formula; space group; system; theory; remark; result; experiment
AuGeRhS4; No. 74; -; r2SCAN; -; cell volume per atom 18.5 Å³/atom; -
In2Ga3P4Sb; Cm; Si substituting for P (site 4 of 4), 1 in 12; r2SCAN; -; "a-axis lattice constant 7.048 Å; b-axis length 4.072 Å; lattice parameter c 16.99 Å; mean distance between the dopant and its 4 nearest neighbours 2.466 Å; ΔV_atom/V_atom 0.093 %"; -
As4Ca3Pd2; No. 12; neutral antisite Ca on the Pd sublattice, 36-site supercell; mTASK; -; mean density of states in a window of roughly ±0.4 eV centred on EF 0.225 states/eV per atom; -
Ti2GaC MAX phase; P63/mmc; Mn substituting for Ga, 1 in 8; r2SCAN; -; substitution energy E_sub 1.59 eV; -
Ca3Cu7Mg2; No. 166; -; LDA; -; cell volume per atom 16.2 Å³/atom; -
HfZrMoRh; P4mm; Ag substituting for Rh, 1 in 8; HSE06; -; mean density of states in a window of roughly ±0.4 eV centred on EF 0.600 states/eV per atom; -
FePt4Ni7; P-1; -; r2SCAN; -; formation energy per atom -0.13 eV per atom; -
CuHfNi2; No. 139; Sc replacing Hf, substitution level 1/8; r2SCAN+rVV10; -; mean density of states in a window of roughly ±0.4 eV centred on EF 0.394 states/eV per atom; -
CaO6PbSrZr; No. 146; -; PBEsol; -; Debye temperature derived from elastic moduli 435.5 K; -
Hf2Nb2Zn; No. 139; (110) surface, film 9.4 angstroms in thickness; PBEsol; -; mean density of states in a window of roughly ±0.2 eV centred on EF 0.974 states/eV per atom; -
AlGaInP3; No. 9; -; PBEsol; -; incompressibility 79 GPa; -
FeMoO6Sr2; No. 87; -; HSE06; -; magnetization M 0.40 Bohr magnetons per atom; saturation moment per atom = 0.36 μB (low temperature)
C6Cr23; No. 225; Mo replacing Cr (3-fold site), substitution level 1/23; r2SCAN; -; substitution energy E_sub 0.55 eV; -
CHf3N2Nb; No. 44; (010) surface, film 9.0 angstroms in thickness; PET-MAD-S 1.6 (machine-learned potential); -; surface energy 1.78 J/m²; -
AgCuScY; No. 99; -; r2SCAN; -; cell volume per atom 20.2 Å³/atom; -
NbSn2; No. 70; -; r2SCAN; -; "a-axis lattice constant 5.689 Å; b-axis length 9.891 Å; lattice parameter c 19.21 Å; density ρ 8.119 g cm⁻³; average nearest-neighbor distance 2.893 Å; average bond length from Sn to its 15 closest atoms 3.380 Å"; a = 5.648, b = 9.86, c = 19.127 Å (diffraction, on the paper's own axes), density = 8.08 g/cm³
Ge2Ru3Sc3Si; No. 189; neutral H interstitial, 27-site supercell, all Δμ = 0 relative to the elemental phases; r2SCAN; -; formation enthalpy 0.12 eV; -
BaGaZn; No. 62; -; PBEsol; -; "mean density of states in a window of roughly ±0.4 eV centred on EF 0.637 states/eV per atom; Voigt–Reuss–Hill shear modulus 19.37 GPa; modulus of elasticity (Hill average) 49.38 GPa; Poisson's ratio νH in the Hill approximation 0.275; longitudinal wave velocity of the polycrystalline aggregate 3.169 km/s; shear sound speed (polycrystalline) 1.766 km/s"; -
Ir2Ti3Zn3; No. 189; neutral interstitial Zn, 24-site supercell, all Δμ = 0 relative to the elemental phases; HSE06; doubtful: it includes the strain energy of another functional's geometry; formation enthalpy -0.06 eV; -
Zr3RhGa5; P-62m; -; PET-OMat-S (machine-learned potential); without LO-TO splitting; highest-frequency Γ mode without LO–TO splitting 231 cm^-1; -
IrSb2Zr6; No. 189; As replacing Sb, As doping level: 8.33%; HSE06; -; mean density of states in a window of roughly ±0.4 eV centred on EF 0.553 states/eV per atom; -
fluorite-type PtSn2; Fm-3m; V substituting for Sn, 1 in 16; BEEF-vdW; -; "mean density of states in a window of roughly ±0.4 eV centred on EF 0.470 states/eV per atom; DOS spin polarization near EF 16.41 %; net μ_spin per cell 2.168 μ_B; largest atomic spin magnetic moment 2.237 μ_B"; -
AgCuZr; No. 187; Hf replacing Zr, substitution level 1/12; HSE06; -; substitution energy E_sub 0.23 eV; -
SSeZr2; No. 74; -; SOGGA; doubtful; ΔE_mix vs. P4/nmm ZrS and P4/nmm ZrSe 28.39 meV/atom; -
C5Mo2Si3; No. 8; neutral Si-site vacancy (site 1 of 2), 30-site supercell; HSE06; -; mean density of states in a window of roughly ±0.4 eV centred on EF 0.231 states/eV per atom; -
polar orthorhombic O2Zr; -; Fe replacing Zr, substitution level 1/8; r2SCAN+rVV10; doubtful: it includes the strain energy of another functional's geometry; substitution energy E_sub 8.21 eV; -
CPtSc3; No. 74; neutral antisite Sc on the Pt sublattice, 30-site supercell, all Δμ = 0 relative to the elemental phases; PET-OMAD-S (machine-learned potential); -; formation enthalpy 3.36 eV; -
NiRhScY; No. 216; Nb replacing Sc, substitution level 1/8; r2SCAN+SOC; doubtful: it includes the strain energy of another functional's geometry; substitution energy E_sub 1.46 eV; -
I; No. 5; Se at a substitutional site (site 3 of 4), substitution level 1/24; r2SCAN+D3(BJ); -; "net μ_spin per cell 1 μ_B; largest atomic spin magnetic moment 0.421 μ_B"; -
HLaO; No. 166; (11-20) surface, film 8.0 angstroms in thickness; r2SCAN+D4+SOC; -; surface energy 1.00 J/m²; -
Al2As2InN; -; slab cut parallel to the (11-20) plane, film thickness ~8 Å, plane indexed on the ordered lattice, Sb replacing the outermost As atoms; TASK; -; computed direct band gap 1.876 eV; -
Sr2Cu3Al6; P-62m; (10-10) surface, 6.7 Å film; v2-sregTM; doubtful; mean density of states in a window of roughly ±0.2 eV centred on EF 0.385 states/eV per atom; -